According to rVV10, SnO in Pmn21 has a total energy with respect to the Cmce structure of -41.11 meV per atom. At the HSE level, MoSeTe in P6̄m2 (+2.25% [11̄00] uniaxial strain) shows a calculated band-gap energy of 0.76 eV. At the PBE+U level, ordered Sn₀.₅Si₀.₅O₂ in F4̄3m shows an electron band mass of 0.47 m₀. According to r²SCAN, YScBN₃ in Imm2 has an average volume per atom of 11.9 Å³/atom. According to GGA-PBEsol, TiCuAl₂ in P4/mmm (keeping the CoCuAl₂ lattice) has a mean nearest-neighbor separation of 2.499 angstrom and a mean distance d_avg of the 8 nearest atoms from the Ti site of 2.499 angstrom. At the GGA-PBEsol level, PbSnSeTe in R3m (pressure: 2 GPa) (remark: without LO-TO splitting) shows a highest-frequency Γ mode without LO–TO splitting of 129 cm-1. According to GGA-PBE, NiCr2Se4 in Fd-3m (+0.75% uniaxial strain along [001]) (remark: doubtful) has a calculated band-gap energy of 0.00 eV. At the GGA-PBEsol level, CaCu5-type YCo₅ shows an average volume per atom of 13.1 Å³/atom. Measurements on it find a volume of 14.06 Å³/atom (diffraction). According to GFN1-xTB (tight binding), ordered GaP₀.₅Sb₀.₂₅As₀.₂₅ in Cm (+1.2% biaxial strain parallel to (001)) has an average volume per atom of 24.6 Å³/atom. At the GFN1-xTB (tight binding) level, ordered Ge₀.₉Si₀.₁ in R3m (-2.4% biaxial strain parallel to (0001)) shows an average volume per atom of 23.4 Å³/atom. At the GGA-PBEsol level, cubic gallium antimonide shows a Voigt–Reuss–Hill shear modulus of 30.76 GPa, a Young's modulus E in the Hill approximation of 76.91 GPa, an elastic tensor component C11 of 80.44 GPa, an elastic tensor component C12 of 36.71 GPa, an elastic tensor component C44 of 38.67 GPa and a Poisson's ratio νH in the Hill approximation of 0.250. In the lab, it shows a shear modulus of 35.4 GPa (zincblende, isotropic polycrystal average), a Young's modulus of 76 GPa (sphalerite), a C11 of 88.5 GPa (ZnS type, single crystal, adiabatic), a C12 of 40.2 GPa (zincblende, 300 K), a C44 of 43.22 GPa (single crystal, 300 K) and a Poisson's ratio of 0.31 (zincblende). At the GGA-PBE level, cubic tungsten trioxide (remark: without LO-TO splitting) shows a highest-frequency Γ mode without LO–TO splitting of 569 cm-1. According to GGA-PBE, La₄Se₃S₂O₂ in Amm2 (pressure: 1 GPa) has a unit-cell parameter a of 9.666 angstrom, a b of 4.200 angstrom, a lattice constant c of 13.67 angstrom, a crystal density of 5.319 g/cm^3, a mean nearest-neighbor separation of 2.572 angstrom and a shortest center-to-vertex distance in the S coordination polyhedron of 2.602 angstrom. At the LDA level, a 2D sheet of CoC₂N₂S₂ (biaxially strained in plane by +1%) shows a mean nearest-neighbor separation of 1.399 angstrom, a distance between the outermost atomic planes of 2.787 angstrom, a shortest center-to-vertex distance in the N coordination polyhedron of 1.176 angstrom and a maximum distance from N to its first-shell neighbors of 1.176 angstrom. At the GGA-PBE level, PtNiGe₂ in Pmn2₁ (+1% [001] uniaxial strain) shows a DOS at EF of 0.339 states/eV per atom, an E_strain of 0.471 meV per atom and a uniaxial stress (tension positive) of 1.081 GPa. According to HSEsol, rhombohedral chromium tribromide has a total magnetic moment per atom of 0.75 μB/atom. When it is measured, the saturation moment per atom is 0.7125 μB (single crystal, 2 K, magnetometry).